Computed values

trigonal La$_3$PdAl$_3$Si$_2$ [P31m] was studied in DFT-HSE06, where its D(E) averaged from about 0.4 eV below to about 0.4 eV above E$_F$ equals 0.385 states/eV per atom. Within DFT-HSE06, a neutral mercury vacancy defect (VHg) in rhombohedral HgRhF$_6$ [R$\bar{3}$] (supercell size: 32 atoms, reference: pure elements) (remark: doubtful: it includes the strain energy of another functional's geometry) is found to have a formation energy of 4.33 eV. Within DFT-HSE06, the (100) tetragonal BaMg$_2$Sn$_2$ surface [P4/nmm] (9.7 Å thick) is found to have a workfunction of 3.53 eV. Neutral antisite niobium on the tungsten sublattice (NbW) (next to 4 Nb and 4 W) in cubic NbW$_3$ [Fm$\bar{3}$m] (W-rich limit, 32-atom supercell) was studied in rev-vdW-DF2 (remark: doubtful: it includes the strain energy of another functional's geometry), where its formation energy equals 0.25 eV. Within r2SCAN+SOC, NbW8 [I4/mmm] is found to have a calculated VBM–CBM gap of 0.00 eV. the (100) tetragonal Ga$_3$Al$_2$N$_2$P$_3$ surface [I$\bar{4}$m2] (5.4 Å thick) was studied in MACE-MPA-0 (machine-learned potential) (remark: doubtful: the cells may differ in a second way, such as a distortion that only some of them made, so their differences needn't come from the stated change), where its surface formation energy equals 0.85 J/m2. An aluminum substitutional on palladium (AlPd) (11-fold site) in Fe2P-type palladium silicide (5.56% Al doping) was studied in DFT-r2SCAN, where its D(E) averaged from about 0.4 eV below to about 0.4 eV above E$_F$ equals 0.195 states/eV per atom. Within DFT-r2SCAN, a neutral tin vacancy defect (VSn) in tetragonal Y$_5$SnSi$_2$ [I4/mcm] (supercell size: 32 atoms, reference: pure elements) is found to have a formation energy of 4.10 eV. A two-dimensional crystal of In$_4$Se$_3$S was studied in DFT-HSE06 (remark: doubtful), where its electron affinity equals 4.23 eV. Within DFT-PBEsol, Ca substituting for Mg in BaMgPdZn [R3m] (1 in 8) is found to have a D(E) averaged from about 0.4 eV below to about 0.4 eV above E$_F$ of 0.558 states/eV per atom. Within PET-OMAD-S+D3(BJ) (machine-learned potential), rhombohedral KScS$_2$ [R$\bar{3}$m] is found to have an E$_{form}$ of -1.97 eV/atom. monoclinic FeCo$_2$AlC [P2/m] was studied in DFT-r2SCAN, where its D(E) averaged from about 0.4 eV below to about 0.4 eV above E$_F$ equals 0.564 states/eV per atom, its spin polarization P close to the Fermi level equals -33.64 % and its highest spin magnetic moment among all atomic sites equals 2.124 μB. Within DFT (LDA), a neutral bromine vacancy defect (VBr) (next to 3 Ca) in a sheet of Ca$_2$MnBr$_6$ (supercell of 27 atoms) is found to have a M$_{tot}$ per cell of 14 μB and a highest spin magnetic moment among all atomic sites of 4.095 μB. the (001) orthorhombic silver nitrate surface [P2$_1$2$_1$2] (20.4 Å thick) was studied in DFT (LDA), where its electron affinity equals 4.73 eV. Pd substituting for Ni in Zr2Pt3NiSi4 [P-4m2] (1 in 4) was studied in MACE-MPA-0 (machine-learned potential), where its substitutional energy equals 0.03 eV. An antimony substitutional on copper (SbCu) in rhombohedral LaCuO$_3$ [R$\bar{3}$c] (substitution level 1/8) was studied in PBEsol+DMFT, where its largest local d moment surviving at long times in the paramagnet equals 0.522 μB and its highest instantaneous on-site magnetic moment of the d electrons equals 1.011 μB. orthorhombic TaWIr$_3$Co$_3$ [Amm2] was studied in DFT-PBEsol, where its magnetic moment equals 0.00 μ_B/atom. Within DFT-r2SCAN, Pt substituting for Ti (3-fold site) in Ti8C5 [R-3m] (1 in 16) is found to have a D(E) averaged from about 0.4 eV below to about 0.4 eV above E$_F$ of 0.521 states/eV per atom. Sn2Ge6Se6TeS [Imm2] was studied in PET-OMat-S (machine-learned potential), where its E$_{form}$ equals -0.24 eV/atom. Ag2InGaSe2Te2 [C2] was studied in HSEsol, where its calculated minimum vertical band gap equals 1.022 eV. Within OFR2, WTi2S6 [P-31m] is found to have a D(E) averaged from about 0.4 eV below to about 0.4 eV above E$_F$ of 0.457 states/eV per atom, a spin polarization P close to the Fermi level of 12.00 % and a highest spin magnetic moment among all atomic sites of 0.990 μB. Within DFT-r2SCAN, orthorhombic Sr$_2$CaIr [Pnma] is found to have a mean atomic volume of 33.6 Å3/atom. Within DFT-HSE06, the (001) orthorhombic FeZn$_2$ surface [Cmcm] (4.2 Å thick) (remark: doubtful: it includes the strain energy of another functional's geometry) is found to have a surface formation energy of 1.06 J/m2. Within RS-DDH+SOC, In substituting for Ga in GaAl3N4 [P21] (1 in 4) is found to have a calculated largest gap near E$_F$ of 5.158 eV and a calculated ε(lowest unoccupied) − ε(highest occupied) of 5.158 eV. In the lab, Al0.75Ga0.25N (alloy, wurtzite, P63mc) shows a band gap of 5.25 eV (film, 300 K, deep-UV photoluminescence).